HSE06 run on orthorhombic BaTeS₃ in #62, Sr incorporated on the Ba sublattice (Sr_Ba), 12.5% Sr doping finished: a-axis lattice constant = 7.537 angstrom, lattice parameter b = 6.959 angstrom, lattice parameter c = 11.01 angstrom, doped-site bond distance d_avg, averaged over the 9 nearest neighbours = 3.366 angstrom, per-atom volume change ΔV/V0 = -0.820 %
r2SCAN run on tetragonal Cu₂ZnSnS₄ in #121, O incorporated on the S sublattice (O_S), 1 of 16 replaced finished: a-axis lattice constant = 5.368 angstrom, lattice parameter c = 10.73 angstrom, doped-site bond distance d_avg, averaged over the 4 nearest neighbours = 2.130 angstrom, per-atom volume change ΔV/V0 = -2.469 %
r2SCAN run on tetragonal Pd₅AuAs in #123 finished: a-axis lattice constant = 3.994 angstrom, lattice parameter c = 7.007 angstrom
r2SCAN run on cubic YbIr₂ in #227 finished: a-axis lattice constant = 7.472 angstrom; vs experiment: a = 7.477 Å (MgCu2 type (C15))
r2SCAN run on Ag2CdSnSTe3 in Cm, Cu substituting for Cd, 1 in 4 finished: a-axis lattice constant = 8.584 angstrom, lattice parameter b = 8.898 angstrom, lattice parameter c = 7.670 angstrom, doped-site bond distance d_avg, averaged over the 4 nearest neighbours = 2.539 angstrom, per-atom volume change ΔV/V0 = -2.413 %
r2SCAN run on ZrAuGa2 in P4/mmm finished: a-axis lattice constant = 4.192 angstrom, lattice parameter c = 3.975 angstrom
r2SCAN run on stannite Cu₂HgGeS₄ in #121, Ga incorporated on the Cu sublattice (Ga_Cu), 1 of 10 replaced finished: a-axis lattice constant = 5.583 angstrom, lattice parameter c = 10.47 angstrom, doped-site bond distance d_avg, averaged over the 4 nearest neighbours = 2.332 angstrom, per-atom volume change ΔV/V0 = 2.522 %
r2SCAN run on tetragonal LaCu₄AsP₂ in #129 finished: a-axis lattice constant = 5.877 angstrom, lattice parameter c = 7.388 angstrom
r2SCAN run on Nb2Ru in Fmmm finished: a-axis lattice constant = 4.531 angstrom, lattice parameter b = 4.527 angstrom, lattice parameter c = 9.674 angstrom, density ρ = 9.602 g/cm³, mean nearest-neighbour distance = 2.760 angstrom, average distance from Nb to its 14 nearest neighbors = 2.967 angstrom
rev-vdW-DF2 run on hexagonal MoWS₂Te₂ in #187, Bi incorporated on the Mo sublattice (Bi_Mo), 1 of 4 replaced finished: a-axis lattice constant = 3.298 angstrom, lattice parameter c = 14.29 angstrom, doped-site bond distance d_avg, averaged over the 6 nearest neighbours = 3.116 angstrom, per-atom volume change ΔV/V0 = 4.988 %
r2SCAN run on rhombohedral Ti₃Pd₄ in #148 finished: a-axis lattice constant = 11.82 angstrom, lattice parameter c = 5.395 angstrom
r2SCAN run on trigonal Ac₂PH₂Br in #164, Se incorporated on the Br sublattice (Se_Br), 1 of 4 replaced finished: a-axis lattice constant = 4.307 angstrom, lattice parameter c = 8.297 angstrom, doped-site bond distance d_avg, averaged over the 12 nearest neighbours = 3.298 angstrom, per-atom volume change ΔV/V0 = -1.450 %
r2SCAN run on wurtzite GaP in #186, Nb incorporated on the Ga sublattice (Nb_Ga), 1 of 18 replaced finished: a-axis lattice constant = 3.856 angstrom, lattice parameter c = 6.354 angstrom, doped-site bond distance d_avg, averaged over the 4 nearest neighbours = 2.448 angstrom, per-atom volume change ΔV/V0 = 1.140 %
PBEsol run on Rb2HfF6 in P-3m1 finished: a-axis lattice constant = 6.079 angstrom, lattice parameter c = 4.781 angstrom; vs experiment: a = 6.134, c = 4.815 Å (diffraction)
HSE06 run on rhombohedral Mg₂ScNbO₆ in #146 finished: a-axis lattice constant = 5.194 angstrom, lattice parameter c = 14.02 angstrom
PBEsol run on monoclinic BaMg₂Sb₂ in #15, Te incorporated on the Sb sublattice (Te_Sb), 1 of 16 replaced finished: a-axis lattice constant = 11.40 angstrom, lattice parameter b = 8.426 angstrom, lattice parameter c = 8.017 angstrom, doped-site bond distance d_avg, averaged over the 4 nearest neighbours = 2.909 angstrom, per-atom volume change ΔV/V0 = -0.002 %
PBEsol run on 2H-YCuO₂, Er incorporated on the Y sublattice (Er_Y), 1 of 8 replaced finished: a-axis lattice constant = 3.513 angstrom, lattice parameter c = 11.25 angstrom, doped-site bond distance d_avg, averaged over the 6 nearest neighbours = 2.267 angstrom, per-atom volume change ΔV/V0 = -0.157 %
r2SCAN run on CoPtF6 in R-3, Ni substituting for Co, 1 in 4 finished: a-axis lattice constant = 4.967 angstrom, lattice parameter c = 13.66 angstrom, doped-site bond distance d_avg, averaged over the 6 nearest neighbours = 1.987 angstrom, per-atom volume change ΔV/V0 = -0.806 %
PBEsol run on monoclinic Fe₃Co₂Ni₇ in #5 finished: a-axis lattice constant = 8.507 angstrom, lattice parameter b = 4.945 angstrom, lattice parameter c = 6.035 angstrom, density ρ = 9.108 g/cm³, mean nearest-neighbour distance = 2.449 angstrom, interaxial angle β in the conventional cell = 90.50 °
HSE06 run on wolframite-type MgWO₄ finished: a-axis lattice constant = 4.691 angstrom, lattice parameter b = 5.685 angstrom, lattice parameter c = 4.918 angstrom; vs experiment: a = 4.689, b = 5.675, c = 4.928 Å (wolframite, powder x-ray diffraction, on the paper's own axes)
r2SCAN run on tetragonal RbAuC₂ in #123 finished: a-axis lattice constant = 4.491 angstrom, lattice parameter c = 5.192 angstrom
r2SCAN run on SrMgIn3 in I-4m2, Pb substituting for In (5-fold site), 1 in 15 finished: a-axis lattice constant = 4.720 angstrom, lattice parameter c = 12.67 angstrom, doped-site bond distance d_avg, averaged over the 5 nearest neighbours = 2.988 angstrom, per-atom volume change ΔV/V0 = 0.985 %
r2SCAN run on TiRhAs in Pnma, Zr substituting for Ti, 25% Zr finished: a-axis lattice constant = 6.445 angstrom, lattice parameter b = 3.839 angstrom, lattice parameter c = 7.443 angstrom, doped-site bond distance d_avg, averaged over the 15 nearest neighbours = 3.016 angstrom, per-atom volume change ΔV/V0 = 2.749 %
PBEsol run on cubic GdNi₇O₁₂ in #204, Ge incorporated on the Ni sublattice (Ge_Ni) (6-fold site), 1 of 14 replaced finished: a-axis lattice constant = 7.121 angstrom, doped-site bond distance d_avg, averaged over the 6 nearest neighbours = 1.901 angstrom, per-atom volume change ΔV/V0 = 0.686 %
r2SCAN run on Hf3Zr3C2N4 in P3m1, Ge substituting for C (next to 6 Zr), 1 in 6 finished: a-axis lattice constant = 3.286 angstrom, lattice parameter c = 16.10 angstrom, doped-site bond distance d_avg, averaged over the 6 nearest neighbours = 2.511 angstrom, per-atom volume change ΔV/V0 = 3.103 %
r2SCAN run on orthorhombic Y₂S₃ in #62, As incorporated on the S sublattice (As_S) (5-fold site), 8.33% As doping finished: a-axis lattice constant = 10.67 angstrom, lattice parameter b = 3.894 angstrom, lattice parameter c = 10.59 angstrom, doped-site bond distance d_avg, averaged over the 5 nearest neighbours = 2.919 angstrom, per-atom volume change ΔV/V0 = 1.623 %
r2SCAN+D3(BJ) run on triclinic Mg₂CdSn₃O₆ in #1, F incorporated on the O sublattice (F_O) (site 2 of 3), 1 of 12 replaced finished: a-axis lattice constant = 5.365 angstrom, lattice parameter b = 5.441 angstrom, lattice parameter c = 7.761 angstrom, doped-site bond distance d_avg, averaged over the 4 nearest neighbours = 2.369 angstrom, per-atom volume change ΔV/V0 = 0.794 %
r2SCAN run on Sc4ZrCu5 in P4/mmm finished: a-axis lattice constant = 3.224 angstrom, lattice parameter c = 16.38 angstrom
PBEsol run on Heusler MnRu₂Sb, Sc incorporated on the Mn sublattice (Sc_Mn), 1 of 8 replaced finished: a-axis lattice constant = 6.179 angstrom, doped-site bond distance d_avg, averaged over the 8 nearest neighbours = 2.716 angstrom, per-atom volume change ΔV/V0 = 0.909 %
PBEsol run on TaNi₃, film, in (0001) orientation,, thickness: approx. 13 Å finished: a-axis lattice constant = 5.073 angstrom, mean nearest-neighbour distance = 2.505 angstrom, thickness t measured between outermost atomic centres = 10.58 angstrom
r2SCAN run on monoclinic Sr₂HfPbO₆ in #14, Cl incorporated on the O sublattice (Cl_O) (site 2 of 3), 1 of 24 replaced finished: a-axis lattice constant = 5.923 angstrom, lattice parameter b = 5.993 angstrom, lattice parameter c = 10.20 angstrom, doped-site bond distance d_avg, averaged over the 2 nearest neighbours = 2.539 angstrom, per-atom volume change ΔV/V0 = 4.082 %
r2SCAN run on α′-Ag₃In in #221, Cu incorporated on the In sublattice (Cu_In), 1 of 8 replaced finished: a-axis lattice constant = 4.164 angstrom, doped-site bond distance d_avg, averaged over the 12 nearest neighbours = 2.881 angstrom, per-atom volume change ΔV/V0 = -1.507 %